{"formula": "HgS4Te2Zn5", "sg": "R3", "xc": "LDA", "volume per atom [Å³/atom]": 22.0}
{"formula": "cinnabar-type CdTe", "sg": "P3121", "case": "+1% uniaxial strain along [1-100]", "xc": "Stillinger-Weber (force field)", "volume per atom [Å³/atom]": 32.6, "measured": "unstrained CdTe (F-43m): volume 34.01 Å³/atom (diffraction)"}
{"formula": "AgHfZn2", "sg": "Immm", "xc": "SOGGA", "volume per atom [Å³/atom]": 15.8}
{"formula": "C3Nb3Ta2V", "sg": "P3m1", "xc": "GGA-PBEsol", "volume per atom [Å³/atom]": 13.2}
{"formula": "FH3K4", "sg": "I4/mmm", "xc": "r²SCAN", "volume per atom [Å³/atom]": 21.3}
{"formula": "Cr5Ga2Zr", "sg": "P-4m2", "xc": "MACE-MPA-0 (machine-learned potential)", "volume per atom [Å³/atom]": 13.7}
{"formula": "HfPdAgAl", "sg": "F-43m", "case": "at 10 GPa", "xc": "SevenNet-0 (machine-learned potential)", "volume per atom [Å³/atom]": 16.3}
{"formula": "AlInPSb", "sg": "Pm", "xc": "PET-OMat-S (machine-learned potential)", "volume per atom [Å³/atom]": 28.0}
{"formula": "ScInGa2N4", "sg": "P3m1", "case": "at 3 GPa", "xc": "r²SCAN", "volume per atom [Å³/atom]": 13.0}
{"formula": "BiCa", "sg": "P63/mmc", "case": "-1.6% biaxial strain in the (0001) plane", "xc": "LDA", "volume per atom [Å³/atom]": 31.5}
{"formula": "RuCo3Al4", "sg": "P4/mmm", "xc": "r²SCAN", "volume per atom [Å³/atom]": 11.8}
{"formula": "BiSbSe5Sn2", "sg": "Cm", "xc": "PET-MAD-S 1.6 (machine-learned potential)", "volume per atom [Å³/atom]": 29.4}